Simulation summary

When a calcium substitutional on potassium (CaK) in Cl$_{4}$F$_{2}$K$_{2}$Ru (C2/m) (on 1 of 8 sublattice sites) is calculated with HSE12 (remark: doubtful), the computed largest energy gap near the Fermi level is 0.912 eV.

When Zr substituting for Nb in NbS (P-3m1) (1 in 18) is calculated with r2SCAN+SOC, the energy of substitution is -1.33 eV.

We ran HSE06 on HfCoNiIn (F-43m) and found that its average DOS within approximately ±0.4 eV of the Fermi level is 0.144 states/eV per atom, its spin polarization ratio near the Fermi energy is 80.69 % and its maximum spin magnetic moment on a single atom is 1.786 μB.

When a (110)-oriented slab of AgAuMg$_{2}$ (approximately 9 Å thick, with Cd on the outermost Ag sites) is calculated with GGA-PBEsol (remark: doubtful), the average DOS within approximately ±0.2 eV of the Fermi level is 0.315 states/eV per atom.

We ran r²SCAN on MnP-type AsRh (100) (8.4 Å slab) and found that its surface energy σ is 1.63 J m-2.

When Mg6Ir2Ag (P-3m1) is calculated with MACE-MPA-0 (machine-learned potential) (remark: without LO-TO splitting), the top zone-centre optical mode is 312 cm⁻¹.

When the (110) surface of Mn3FeNi2 (P4/mmm) (6.0 Å film) is calculated with GGA-PBEsol (remark: doubtful), the magnetic moment per atom is 1.66 μ_B/atom.

When BiIn$_{2}$Ni$_{2}$ (11$\bar{2}$0) (P3m1) (6.6 Å slab) is calculated with GGA-PBEsol, the E$_{vac}$ − E$_{F}$ is 4.33 eV.

When a 2D form of NiO$_{8}$Re$_{2}$ (P$\bar{3}$m1) (layer count 2) is calculated with HSE06, the CBM depth below vacuum is 4.54 eV.

We ran HSE06 on La$_{4}$N$_{2}$O$_{3}$ (010) (C2/m) (3.7 Å slab) and found that its ionisation energy is 3.38 eV.

We ran LDA on ordered Ga$_{0.25}$Al$_{0.75}$P$_{0.25}$Sb$_{0.75}$ (11$\bar{2}$0) (R3m) (6.4 Å slab) and found that its computed energy band gap is 0.21 eV.

We ran GGA-PBEsol on In4Al4AsP5Sb2 (P1) (remark: doubtful: the gap is so narrow that the bands may be inverted) and found that its conduction-band effective mass is 0.11 m₀.

We ran GGA-PBEsol on Bi$_{2}$FInO$_{4}$ (C2/m) and found that its formation energy is -1.56 eV/atom.

When a mercury substitutional on zinc (HgZn) (next to 3 S and 1 Te) in ordered ZnS$_{0.25}$Se$_{0.25}$Te$_{0.5}$ (R3m) (on 1 of 16 sublattice sites) is calculated with r²SCAN, the energy of substitution is 0.93 eV.

We ran GGA-PBEsol on a cobalt substitutional on nickel (CoNi) in MgNi$_{2}$O$_{4}$ (Cmcm) (on 1 of 12 sublattice sites) and found that its average DOS within approximately ±0.4 eV of the Fermi level is 0.416 states/eV per atom, its spin polarization ratio near the Fermi energy is 6.18 %, its net magnetic moment of the simulation cell (spin only) is 10.69 μB and its maximum spin magnetic moment on a single atom is 0.793 μB.

When neutral hydrogen in an interstitial position (H$_\text{i}$) in AlTi$_{2}$ (I4/mmm) (calculated in a cell of 27 atoms) is calculated with GGA-PBEsol, the average DOS within approximately ±0.4 eV of the Fermi level is 0.890 states/eV per atom.

We ran PBEsol+D3 on a phosphorus substitutional on oxygen (PO) (2-fold site) in IO$_{3}$Rb (Pmn2$_{1}$) (on 1 of 24 sublattice sites) and found that its net magnetic moment of the simulation cell (spin only) is 1 μB and its maximum spin magnetic moment on a single atom is 0.749 μB.

When CdO$_{3}$V (100) (Pnma) (14.3 Å slab) is calculated with HSE06, the computed energy band gap is 2.49 eV.

We ran r²SCAN on a neutral iridium antisite on the tungsten site (IrW) (site 3 of 5) in CuIr$_{5}$MoW$_{5}$ (Pm) (calculated in a cell of 24 atoms) and found that its average outward displacement of the defect's nearest neighbors is -0.006 angstrom and its displacement d$_{max}$ of the most displaced host atom is 0.043 angstrom.

We ran GGA-PBEsol on the (100) surface of SrO3 (Aea2) (17.6 Å film) and found that its ionisation energy is 4.08 eV.

When ordered Sc$_{2}$Se$_{1.5}$S$_{1.5}$ (C2/m) is calculated with HSE06+D3, the computed energy band gap is 2.20 eV.

When Ag7InSn2 (C2/m) is calculated with PET-OMat-S (machine-learned potential), the polycrystalline transverse sound velocity is 1.272 km/s and the elastic-constant Debye temperature T$_{D}$ is 158.5 K.

When Ba3Fe2PbO9 (P-3m1) is calculated with r²SCAN, the average volume per atom is 13.3 Å³/atom.

We ran r²SCAN on Cd substituting for Al (12-fold site) in IrCuAl2 (Cmme) (1 in 24) and found that its average DOS within approximately ±0.4 eV of the Fermi level is 0.057 states/eV per atom.

We ran GGA-PBEsol on the (100) surface of AgIn8 (I4/mmm) (9.8 Å film) and found that its E$_{vac}$ − E$_{F}$ is 3.91 eV.

When a cobalt substitutional on tellurium (CoTe) in γ-O$_{2}$Te (P2$_{1}$2$_{1}$2$_{1}$) (on 1 of 8 sublattice sites) is calculated with GGA-PBEsol, the net magnetic moment of the simulation cell (spin only) is 5.001 μB and the maximum spin magnetic moment on a single atom is 2.912 μB.

In the lab, Cu2HgSnSe4 (I-42m) shows a volume of 24.25 Å³/atom (diffraction). When Cu2HgSnSe4 (Amm2) is calculated with SevenNet-0 (machine-learned potential), the average volume per atom is 25.7 Å³/atom.

When MgSn$_{5}$ (10$\bar{1}$0) (P$\bar{6}$2m) (4.9 Å slab) is calculated with r²SCAN, the E$_{vac}$ − E$_{F}$ is 4.30 eV.

When FePtRh$_{2}$ (100) (I$\bar{4}$m2) (7.6 Å slab) is calculated with r²SCAN, the surface energy σ is 2.37 J m-2.

When Al$_{4}$CoGd$_{2}$Ge$_{2}$ (I4/mmm) is calculated with MACE-MPA-0 (machine-learned potential), the formation energy is -0.66 eV/atom.

We ran GGA-PBEsol on ordered Hg$_{0.75}$Zn$_{0.25}$Se (100) (I$\bar{4}$2m) (6.0 Å slab) and found that its ionisation energy is 5.85 eV.

We ran r²SCAN on MoNbW$_{4}$ (11$\bar{2}$0) (P3m1) (4.5 Å slab) and found that its E$_{vac}$ − E$_{F}$ is 4.56 eV.